DFT results

Calculations on Fe8Co16Sn7Si (Fm-3m) with DFT (r2SCAN) yield a formation energy from the elements of -0.09 eV atom⁻¹. Calculations on KHgF₃ (R3c) with hybrid DFT (HSE06) yield a computed bandgap of 2.82 eV. With hybrid DFT (HSE06), we obtain for Sn3Ta4O16 (I-43m) a volume of 14.0 Å³/atom. Experiment gives InSe (3-layer polytype, R3m) a bulk modulus of 35 GPa (ultrasonic measurement). Calculations on β-indium monoselenide (P6₃/mmc) with r²SCAN+rVV10 yield a K_0 of 28 GPa. With DFT (r2SCAN), we obtain for NaIrCdH₆ (F4̄3m) a total magnetic moment per atom of 0.00 μB per atom. With DFT (r2SCAN), we obtain for Fe₆Co₃Pd (P4/mmm) a volume of 12.0 Å³/atom. Calculations on MgAgAs-type PrNiBi with r²SCAN+rVV10 yield a formation energy from the elements of -0.73 eV atom⁻¹. With DFT (r2SCAN), we obtain for Cs₂MgZrO₄ (I4̄) a volume of 20.4 Å³/atom. Calculations on TlLu7Ge4O20 (P1) with DFT (r2SCAN) yield a total magnetic moment per atom of 0.00 μB per atom. Calculations on RhInSb (F-43m) with DFT (r2SCAN) yield a shear modulus μ of 29 GPa and a Young's modulus E of 80.1 GPa. With DFT (r2SCAN), we obtain for NaSn₂I₃Br₂ (Cmcm) a r2SCAN electronic dielectric constant of 5.79. Calculations on Ba₂SrUO₆ (I4/mmm) (no spin) with hybrid DFT (HSE06) yield a volume of 17.7 Å³/atom. Calculations on a (001)-oriented Nb₅Si₂S₄ surface (I4/mcm) with DFT (r2SCAN) yield an E_surf of 0.01 J/m2. With DFT (r2SCAN), we obtain for Zn₂Ga₂O₅ (Cmcm) a volume of 11.6 Å³/atom. Calculations on Na4Mg2Sn6B9N9Se16 (P-6m2) with hybrid DFT (HSE06) yield a computed bandgap of 1.18 eV. Calculations on a (101̄0)-oriented Ti₃SiN₂ surface (P6₃/mmc) with DFT (r2SCAN) yield a WF of 3.35 eV. Calculations on KAl5O2N4 (I-4m2) with r²SCAN+rVV10 yield a shear modulus μ of 74 GPa and a Young's modulus E of 190 GPa. Calculations on Bi2CuO6 (I4/m) with hybrid DFT (HSE06) yield a computed smallest valence-to-conduction band separation at the same k-point of 1.21 eV. Calculations on Zr2Ni2H5 (Amm2) with DFT (r2SCAN) yield a shear modulus μ of 68 GPa and a Young's modulus E of 179 GPa. With DFT (r2SCAN), we obtain for the H interstitial in Ti₂MoB₄C (R3m) (remark: in a cell of 72 atoms) an interstitial hydrogen binding energy of -1.09 eV and a partial atomic volume of a single added H atom of 2.3 Å^3. Calculations on AlW₆N₉ (P6₃/mcm) with DFT (r2SCAN) yield a formation energy from the elements of -0.60 eV atom⁻¹. With DFT (r2SCAN), we obtain for Fe7N2 (C2221) a formation energy from the elements of 0.01 eV atom⁻¹. With hybrid DFT (HSE06), we obtain for Li11CuMo6O24 (P1) a formation energy from the elements of -2.12 eV atom⁻¹. With DFT (r2SCAN), we obtain for Nb₁₀ZnAl₄ (I4/m) a K_0 of 157 GPa.